## Sc2C (R-3m, No. 166)
r²SCAN results
mass density: 3.170 g/cm^3
average nearest-neighbor distance ⟨d_NN⟩: 2.291 Å
a: 3.342 Å
c-axis lattice parameter: 16.56 Å
mean distance d_avg of the 3 nearest atoms from the Sc site: 2.291 Å
experiment: a = 3.337, c = 16.346 Å (295 K, powder X-ray diffraction)

## HgCd2STe2 (C2)
PBEsol results
mass density: 7.281 g/cm^3
average nearest-neighbor distance ⟨d_NN⟩: 2.630 Å
a: 7.339 Å
cell length b: 4.444 Å
c-axis lattice parameter: 9.978 Å
∠(a, c) of the conventional cell: 92.61 °

## CaZnGe (P4/nmm, No. 129)
r²SCAN results
mass density: 4.704 g/cm^3
average nearest-neighbor distance ⟨d_NN⟩: 2.786 Å
a: 4.248 Å
c-axis lattice parameter: 6.969 Å
mean distance d_avg of the 4 nearest atoms from the Ge site: 2.639 Å

## Sc2AsN (P4/mmm)
PBEsol results
mass density: 4.725 g/cm^3
average nearest-neighbor distance ⟨d_NN⟩: 2.497 Å
a: 3.531 Å
c-axis lattice parameter: 5.040 Å
mean distance d_avg of the 6 nearest atoms from the Sc site: 2.505 Å

## AuTi2As3 (P-4m2, No. 115)
r²SCAN results
mass density: 8.252 g/cm^3
average nearest-neighbor distance ⟨d_NN⟩: 2.645 Å
a: 3.646 Å
c-axis lattice parameter: 7.832 Å
mean distance d_avg of the 8 nearest atoms from the Au site: 2.722 Å

## Cs3Ag2Br (P4/mmm, No. 123)
HSE06 results
mass density: 4.225 g/cm^3
average nearest-neighbor distance ⟨d_NN⟩: 3.857 Å
a: 4.466 Å
c-axis lattice parameter: 13.68 Å
mean distance d_avg of the 8 nearest atoms from the Br site: 3.808 Å

## Ce2FeCo3P4 (C222, No. 21)
PBEsol results
mass density: 7.651 g/cm^3
average nearest-neighbor distance ⟨d_NN⟩: 2.373 Å
a: 5.398 Å
cell length b: 9.489 Å
c-axis lattice parameter: 5.397 Å
Fe–neighbour distance averaged over the 4 closest atoms: 2.224 Å

## zinc-blende BP, -2% strain applied along the [110] axis
r²SCAN results
mass density: 3.030 g/cm^3
average nearest-neighbor distance ⟨d_NN⟩: 1.943 Å
shortest bond length from P to its first coordination sphere: 1.943 Å
maximum first-shell bond length around phosphorus: 1.961 Å
average transverse strain: 0.210 %
experiment: unstrained BP (sphalerite, F-43m): density = 2.97 g/cm³ (theoretical (X-ray) density)

## Y2In3Ga3As8 (P3m1)
r²SCAN results
mass density: 5.016 g/cm^3
average nearest-neighbor distance ⟨d_NN⟩: 2.573 Å
a: 4.225 Å
c-axis lattice parameter: 28.50 Å
mean distance d_avg of the 4 nearest atoms from the As site: 2.620 Å

## Zr2NiPb (P21/m, No. 11)
r²SCAN results
mass density: 8.995 g/cm^3
average nearest-neighbor distance ⟨d_NN⟩: 2.680 Å
a: 5.784 Å
cell length b: 3.789 Å
c-axis lattice parameter: 7.935 Å
∠(a, c) of the conventional cell: 107.8 °

## CaCo2Ge2 (I4/mmm)
r²SCAN results
mass density: 6.321 g/cm^3
average nearest-neighbor distance ⟨d_NN⟩: 2.467 Å
a: 3.935 Å
c-axis lattice parameter: 10.29 Å
mean distance d_avg of the 4 nearest atoms from the Co site: 2.310 Å
experiment: a = 4, c = 10.33 Å

## In3Al2As5 (I-4m2)
r²SCAN results
mass density: 4.920 g/cm^3
average nearest-neighbor distance ⟨d_NN⟩: 2.553 Å
a: 4.192 Å
c-axis lattice parameter: 29.69 Å
mean distance d_avg of the 4 nearest atoms from the As site: 2.570 Å

## CaSn2Se2S (Amm2, No. 38)
PBEsol results
mass density: 5.118 g/cm^3
average nearest-neighbor distance ⟨d_NN⟩: 2.884 Å
a: 5.864 Å
cell length b: 5.863 Å
c-axis lattice parameter: 17.65 Å
S–neighbour distance averaged over the 6 closest atoms: 2.905 Å

## SrHOI (P63mc, No. 186)
r²SCAN results
mass density: 4.216 g/cm^3
average nearest-neighbor distance ⟨d_NN⟩: 1.895 Å
a: 4.277 Å
c-axis lattice parameter: 11.51 Å
mean distance d_avg of the 13 nearest atoms from the I site: 3.513 Å

## MgRh2In (Fm-3m, No. 225)
r²SCAN results
mass density: 9.195 g/cm^3
average nearest-neighbor distance ⟨d_NN⟩: 2.725 Å
a: 6.293 Å
mean distance d_avg of the 8 nearest atoms from the Mg site: 2.725 Å

## VPtS3Te (P3m1, No. 156)
r²SCAN+rVV10 results
mass density: 6.193 g/cm^3
average nearest-neighbor distance ⟨d_NN⟩: 2.436 Å
a: 3.510 Å
c-axis lattice parameter: 11.80 Å
mean distance d_avg of the 3 nearest atoms from the V site: 2.346 Å

## BaSrCa2Bi2O (I4mm, No. 107)
HSE06 results
mass density: 5.785 g/cm^3
average nearest-neighbor distance ⟨d_NN⟩: 2.841 Å
a: 4.890 Å
c-axis lattice parameter: 17.74 Å
mean distance d_avg of the 9 nearest atoms from the Bi site: 3.462 Å

## Cu2S (Pn-3m, No. 224)
HSE06 results
mass density: 4.299 g/cm^3
average nearest-neighbor distance ⟨d_NN⟩: 2.153 Å
a: 4.973 Å
mean distance d_avg of the 4 nearest atoms from the S site: 2.153 Å
experiment: Cu2S (chalcocite, monoclinic, P21/c): density = 5.7 g/cm³

## NbCuSn (P63/mmc, No. 194)
r²SCAN results
mass density: 8.986 g/cm^3
average nearest-neighbor distance ⟨d_NN⟩: 2.699 Å
a: 4.490 Å
c-axis lattice parameter: 5.824 Å
mean distance d_avg of the 14 nearest atoms from the Nb site: 2.965 Å

## Ta3MoN4 (P-6m2, No. 187)
r²SCAN results
mass density: 13.61 g/cm^3
average nearest-neighbor distance ⟨d_NN⟩: 2.209 Å
a: 5.845 Å
c-axis lattice parameter: 2.867 Å
mean distance d_avg of the 6 nearest atoms from the Ta site: 2.210 Å

## RbTlPdF3Br (Pm, No. 6)
HSE06 results
mass density: 5.287 g/cm^3
average nearest-neighbor distance ⟨d_NN⟩: 2.298 Å
a: 6.590 Å
cell length b: 3.911 Å
c-axis lattice parameter: 6.619 Å
∠(a, c) of the conventional cell: 101.0 °

## Sc2Au2CuZnAl2 (P-4m2, No. 115)
r²SCAN results
mass density: 8.406 g/cm^3
average nearest-neighbor distance ⟨d_NN⟩: 2.761 Å

## ordered Mg0.25Cd0.75Se0.25Te0.75 (Pm, No. 6)
r²SCAN results
mass density: 5.159 g/cm^3
average nearest-neighbor distance ⟨d_NN⟩: 2.730 Å
a: 7.853 Å
cell length b: 4.550 Å
c-axis lattice parameter: 7.856 Å
∠(a, c) of the conventional cell: 109.3 °

## CaCd2In (Fm-3m, No. 225)
r²SCAN results
mass density: 6.541 g/cm^3
average nearest-neighbor distance ⟨d_NN⟩: 3.152 Å
a: 7.279 Å
mean distance d_avg of the 8 nearest atoms from the Cd site: 3.152 Å